NbCoCu [Imma], +1.6% biaxial strain in the (001) plane, other dimensions held / DFT (PBEsol) / density of states within about 0.2 eV of the Fermi energy: 1.297 states/eV per atom / spin polarization near the Fermi level: 7.63 % / maximum spin magnetic moment on a single atom: 0.330 μB / energy relative to the unstrained structure: 9.415 meV/atom / half-trace of the in-plane stress tensor (compression negative): 7.173 GPa
theta-tantalum mononitride, (0001) biaxial strain, ε = +1% / DFT (PBE) / min. optical phonon freq. at Γ (imag. as negative): 497.5 cm^-1
Fe3Ga intermetallic [Pm-3m, no. 221], lattice fixed to that of Fe3Si / DFT (PBEsol) / density of states within about 0.2 eV of the Fermi energy: 0.656 states/eV per atom / Fermi-surface average of vF: 2.651 10⁵ m/s / spin polarization near the Fermi level: 11.77 % / maximum spin magnetic moment on a single atom: 2.180 μB; vs experiment: unstrained Fe3Ga (Fm-3m): ordered moment = 2.5 μB (for Fe)
ordered Si0.5Ge0.5 [R-3m, no. 166], -1.5% biaxial (11-20) strain at constant perpendicular cell length / DFT (PBE) / energy relative to the unstrained structure: 6.115 meV/atom / half-trace of the in-plane stress tensor (compression negative): -3.021 GPa
ordered Si0.5Ge0.5O2 [Cmmm, no. 65] / DFT (PBE) / Hill shear modulus: 154.8 GPa / Young's modulus (Voigt–Reuss–Hill average): 379.2 GPa
Al [Im-3m] / DFT (PBEsol) (remark: doubtful: the cell is unstable against strain in DFT) / second-order elastic constant C11: 50.78 GPa / second-order elastic constant C12: 83.58 GPa / second-order elastic constant C44: 44.98 GPa
hcp Ni [P63/mmc], +0.8% uniaxial strain along [1-100] / DFT (PBEsol) / average volume per atom: 10.4 A^3/atom; vs experiment: unstrained Ni (Fm-3m): volume = 10.94 Å³/atom (diffraction)
Cu2Al3 [P-3m1] / DFT-LDA / calculated band gap: 0.00 eV
CaIn2Si2 [P4mm], +1% uniaxial strain along [001] / DFT (PBEsol) / ⟨ε⊥⟩: -0.186 %
MgTaNbO6 [P-421m] / DFT (PBEsol) / CBM effective mass: 1.61 mₑ
Sn2PtS6 [P-3m1] / HSE06@PBE / calculated direct band gap: 2.183 eV
cubic double perovskite strontium zinc tungstate, at 2 GPa / DFT (PBE) (remark: doubtful) / directional harmonic mean hole mass ⟨1/mh*⟩⁻¹: 0.709 mₑ
MgBi2TiO6 [R3] / DFT-LDA / lattice parameter along the a axis: 5.523 Å / c-axis length: 13.64 Å / mass per unit volume: 8.104 g/cm^3 / average nearest-neighbor distance ⟨dNN⟩: 2.020 Å
barium zirconium titanium oxide Ba2ZrTiO6 [Pmm2, no. 25] / DFT (PBEsol) / lattice parameter along the a axis: 4.102 Å / b: 8.110 Å / c-axis length: 4.162 Å / mass per unit volume: 6.114 g/cm^3 / average nearest-neighbor distance ⟨dNN⟩: 2.139 Å / shortest Ti nearest-neighbour distance: 1.823 Å
gamma-indium monoselenide / PBE+D3(BJ) (remark: without LO-TO splitting) / maximum zone-center phonon frequency (no LO-TO splitting): 222 cm^-1; vs experiment: highest zone-centre phonon = 225 cm⁻¹ (γ (3R), single crystal, A1 nonpolar mode, Raman scattering)
lead hafnium titanium oxide Pb2HfTiO6 [P4mm, no. 99] / DFT (PBEsol) / second-order elastic constant C13: 88.72 GPa / second-order elastic constant C33: 149.0 GPa / second-order elastic constant C44: 31.28 GPa / ν (Hill average): 0.325 / longitudinal wave speed cL in a polycrystal: 4.648 km s⁻¹ / aggregate shear-wave velocity VS: 2.366 km s⁻¹
Zn4Te3S [Cm], +3% uniaxial strain along [010], other dimensions held / HSE06@PBE / calculated direct band gap: 1.400 eV
cubic perovskite LAO, -3% strain applied along the [110] axis / CHGNet 0.3.0+D3(BJ) (machine-learned potential) / energy relative to the unstrained structure: 8.650 meV/atom / uniaxial stress (tension positive): -8.733 GPa
ordered Hg0.5Zn0.5Te [P3m1, no. 156], +1% strain applied along the [0001] axis / Stillinger-Weber (force field) / average volume per atom: 31.0 A^3/atom
tin titanium carbide SnTiC2 [R-3m, no. 166], (0001) biaxial strain, ε = -2.4% / DFT (PBEsol) / out-of-plane strain normal to (0001): 1.465 %
vanadium dioxide(R) / AM05 / density of states within about 0.2 eV of the Fermi energy: 0.526 states/eV per atom / spin polarization near the Fermi level: 78.46 % / maximum spin magnetic moment on a single atom: 1.006 μB
InGa4PSb4 [R3m, no. 160] / PET-OMat-S (machine-learned potential) (remark: without LO-TO splitting) / maximum zone-center phonon frequency (no LO-TO splitting): 297 cm^-1
ordered AlAs0.5Sb0.5 [P-4m2, no. 115] / DFT (PBE) / min. optical phonon freq. at Γ (imag. as negative): 78.37 cm^-1
titanium platinum silicide Ti3PtSi4 [Pm, no. 6], (001) biaxial strain, ε = -1.5% / DFT (PBEsol) / lattice parameter along the a axis: 4.849 Å / b: 3.661 Å / c-axis length: 6.476 Å / mass per unit volume: 6.517 g/cm^3 / average nearest-neighbor distance ⟨dNN⟩: 2.440 Å / shortest Pt nearest-neighbour distance: 2.411 Å